Crystal; Symmetry; System; Method; Bulk elastic modulus [GPa]; lab value
cubic MgO; Fm3̄m; under an applied pressure of 3 GPa; PET-OMAD-S (machine-learned potential); 174; MgO (Fm-3m) at ambient pressure: bulk modulus 160.3 GPa (ground-state structure, not zinc-blende)
cubic Sc₃ZnC; Pm3̄m; -; PBEsol; 99; -
Ag; Fm-3m; -; PBEsol; 118; bulk modulus 105 GPa (adiabatic)
Li3In2; R-3m; -; PET-OMAD-S (machine-learned potential); 33; -
tetragonal MgZnO₂; P4/mmm; +2.4% (001) biaxial strain; PBEsol; 152; -
WC-type NbN; -; -; PET-OMAD-S (machine-learned potential); 296; NbN (hexagonal epsilon-NbN, P63/mmc): bulk modulus 360 GPa (powder, synchrotron XRD in diamond-anvil cell)
cubic Ge₅C₃; P4̄3m; -; PBEsol; 135; -
cubic Na; Im3̄m; under an applied pressure of 8 GPa; LDA; 35; Na (bcc, Im-3m) at ambient pressure: bulk modulus 6.4 GPa